Simulation summary

Within r2SCAN, Cd substituting for In (site 5 of 7) in In7P6Sb in Cm (1 in 21) is found to have a lattice constant a of 7.298 Å, a lattice constant b of 4.213 Å, a lattice constant c of 24.58 Å, a mean distance from the doped site to its 4 nearest neighbours of 2.681 Å and a change in volume per atom of -0.570 %. When HBiSe2O6 (Cc) is measured, a = 5.541, b = 6.675, c = 15.476 Å (single crystal, 173 K, single-crystal X-ray diffraction, on the paper's own axes). Within HSE06+D3, HBiSe2O6 in Cc, no. 9 is found to have a lattice constant a of 5.433 Å, a lattice constant b of 7.772 Å, a lattice constant c of 14.43 Å, a density of 5.057 g/cm³, a mean distance to the nearest neighbour of 1.592 Å and a β of the conventional cell of 90.64 °. Within r2SCAN, K substituting for Sr in CsSrBi in P4/nmm (1 in 8) is found to have a lattice constant a of 5.783 Å, a lattice constant c of 9.121 Å, a mean distance from the doped site to its 4 nearest neighbours of 3.535 Å and a change in volume per atom of 0.453 %. Within r2SCAN, Ta3S4 in P63/m, no. 176 is found to have a lattice constant a of 9.655 Å and a lattice constant c of 3.335 Å. Arsenic on the nickel site (site 1 of 2) in CaNi4O8 in R-3m, no. 166 (1-in-8 replacement) was studied in r2SCAN, where its lattice constant a equals 5.680 Å, its lattice constant c equals 16.37 Å, its mean distance from the doped site to its 6 nearest neighbours equals 1.851 Å and its change in volume per atom equals -1.113 %. Lutetium on the rhodium site in A15 Cr3Rh (with 12.5% lutetium) was studied in PBEsol, where its lattice constant a equals 4.608 Å, its mean distance from the doped site to its 12 nearest neighbours equals 2.685 Å and its change in volume per atom equals 2.343 %. Experiment gives MoN (hexagonal) a density of 9.2 g/cm³ (298 K). MoN in Pm-3m was studied in r2SCAN, where its lattice constant a equals 4.098 Å, its density equals 7.959 g/cm³, its mean distance to the nearest neighbour equals 2.049 Å and its mean distance from Mo to its 4 nearest neighbours equals 2.049 Å. Within r²SCAN+rVV10, Sn substituting for Pd in 1T-PdSe2 in P-3m1 (1 in 9) is found to have a lattice constant a of 3.760 Å, a lattice constant c of 5.042 Å, a mean distance from the doped site to its 6 nearest neighbours of 2.659 Å and a change in volume per atom of 3.237 %. Ca4AuAg2 in R-3m, no. 166 was studied in r2SCAN, where its lattice constant a equals 5.164 Å and its lattice constant c equals 25.33 Å. Within r²SCAN+D3(BJ), Rh substituting for Ti in ZrTiSe4 in P2/m (25% Rh) is found to have a lattice constant a of 6.092 Å, a lattice constant b of 3.665 Å, a lattice constant c of 6.244 Å, a mean distance from the doped site to its 6 nearest neighbours of 2.562 Å and a change in volume per atom of -1.877 %. Mo2SnS6 in P3m1, no. 156 was studied in r²SCAN+rVV10, where its lattice constant a equals 3.312 Å and its lattice constant c equals 18.45 Å. Within r2SCAN, CaAuZn3 in Cmcm, no. 63 is found to have a lattice constant a of 5.782 Å, a lattice constant b of 11.48 Å, a lattice constant c of 5.772 Å, a density of 7.511 g/cm³, a mean distance to the nearest neighbour of 2.666 Å and a shortest distance between two atoms of 2.546 Å.